First-principles data

Formula  Symmetry  Case  Theory  Remark  Theoretical Eg (direct) [eV]  experiment
MgY2GeO6  R-3, no. 148  -  TASK  -  6.793  -
Sr5CaO6  C2/m  -  DFT-HSE06  -  4.951  -
InSbO4  C2/m  -  SCAN+rVV10  -  1.721  -
Ca2AlTaO6  Fm-3m  -  DFT-HSE06  -  5.192  -
Rb2PtP2  Cmcm, no. 63  with the lattice vectors of Cs2PtP2  DFT-HSE06  -  1.732  -
K2Ca2SbBi  P4mm, no. 99  -  PBEsol+D3(BJ)  -  1.543  -
Ba3Mg3SbAs2H3  R3, no. 146  -  PBEsol+D3(BJ)  doubtful: it relaxed to a cell whose proportions differ from the given one's by over 8%  1.574  -
CdZn3S2Te2  R3m, no. 160  -  DFT-r2SCAN  -  0.274  -
Zr2SiGeO8  I-4m2  -  DFT-HSE06  -  6.762  -
K2Al2P2S  C2/m  -  DFT-HSE06  -  3.064  -
MgMoN2  P63/mmc  -  DFT-PBEsol  -  1.648  -
Mg2Zn3CdS2Se4  P1, no. 1  -4.5% (100) biaxial strain, out-of-plane dimension fixed  PBEsol+U  -  2.048  -
NaCl-type CaTe  -  +1.5% (110) biaxial strain  OFR2  -  2.706  -
Mg2Cd2STe3  Cm  -2.4% biaxial strain in the (001) plane  DFT (LDA)  -  1.067  -
MgGeP2  I-42d  -  HISS  -  2.377  MgGeP2 (sphalerite, F-43m): band gap 2.0 eV
Li2BaI4  C2/m, no. 12  -  evGW0@r²SCAN  -  6.715  -
K3ClBr2  P-3m1, no. 164  -  DD-RSH-CAM  -  7.960  -
GeO2  I41/amd, no. 141  -  DFT-HSE06  -  5.105  GeO2 (rutile, P42/mnm): band gap 4.68 eV (10 K, optical absorption)
La3BiO3  C2/m, no. 12  -  r²SCAN+D3(BJ)-ATM  -  0.997  -
InGaAl2N4  P-42m, no. 111  +2.4% (110) biaxial strain, out-of-plane dimension fixed  DFT (LDA)  -  1.710  -
zinc-blende BN  -  [110]–[001] shear strain: +1.5%  revM11  -  15.78  BN (hexagonal (layered), P63/mmc): smallest direct gap 6.42 eV (film, 300 K, photocurrent excitation spectroscopy)
Pb3Hg2ZnS6  P3m1  -  DFT-HSE06  -  1.285  -
M-fergusonite LuNbO4  -  -1% (001) biaxial strain  TASK  -  4.808  -
Bi2Si2O7  C2/m  at 12 GPa  DFT-HSE06  -  4.121  -